Computed values

hybrid DFT (HSE06) gives BaSnN2 [P4/nmm, tetragonal] a mean atomic volume of 18 A^3/atom.
DFT (r2SCAN) gives TiPd3Zn2 [P4/mmm, tetragonal] a mean atomic volume of 14 A^3/atom.
DFT (r2SCAN) predicts that Ba3B2Hf3O12 [P-62m] has a mean atomic volume of 14 A^3/atom.
r²SCAN+SOC predicts that Co4ZrTaSi4 [Cmmm, orthorhombic] (-0.8% biaxial strain in the (001) plane) has a mean atomic volume of 13 A^3/atom.
HSE06+D3(BJ) gives BiSb3S4TeSe [Cm, monoclinic] a mean atomic volume of 25 A^3/atom.
DFT (r2SCAN) gives AlB2-type TiB2 a mean atomic volume of 9 A^3/atom. When it is measured, the volume is 8.55 Å³/atom (diffraction).
AM05 predicts that AlSb has a mean atomic volume of 29 A^3/atom. In the lab, AlSb (F-43m) shows a volume of 28.86 Å³/atom (diffraction).
DFT-PBEsol gives ZrTa2Ga4 [I4/mmm, tetragonal] a mean atomic volume of 17 A^3/atom.